Computed values

crystal  symmetry  system  theory  remark  calculated E_g^dir [eV]  lab value
ordered W0.5Mo0.5Se2  P-6m2  biaxial ε_∥ = +2.4%, (0001) plane  r2SCANh  -  1.684  unstrained W0.5Mo0.5Se2 (alloy, P63/mmc): smallest direct gap 1.56 eV (optical absorption at room temperature)
tetragonal ZrOS  P4/nmm  +1.5% biaxial strain in the (001) plane  GW (G0W0@PBE)  -  1.761  -
ordered In0.2Sc0.8N  R-3m  -  HSE06  -  2.586  -
CsHClF  Ima2  biaxial ε_∥ = -1%, (010) plane  r2SCAN+D4  -  5.946  -
LiF  Fm-3m  -  GW (G0W0@PBE)  -  13.74  band gap 13.6 eV (direct, at zone centre)
SnSi5  P21/m  biaxial ε_∥ = +2%, (001) plane  HSE03  -  0.757  -
In2GeSiO7  Cm  +2% uniaxial strain along [010], other dimensions held  PBEsol  -  2.280  -
ScGa2PO7  Cm  +1.5% uniaxial strain parallel to [010]  HSE06  -  6.142  -
In2AlAs3  Imm2  -  PBE  doubtful: the gap is so narrow that the bands may be crossed or inverted  0.085  -
MgLa2P2Te  P-6m2  -  HSE06@PBE  -  2.299  -
ordered ZrS0.5Se1.5  P3m1  in the Sn2SSe3 lattice  GW (G0W0@PBE)  -  1.583  -
Ba3ZrTi2O9  Amm2  -  HSE06+D3(BJ)-ATM  -  3.769  -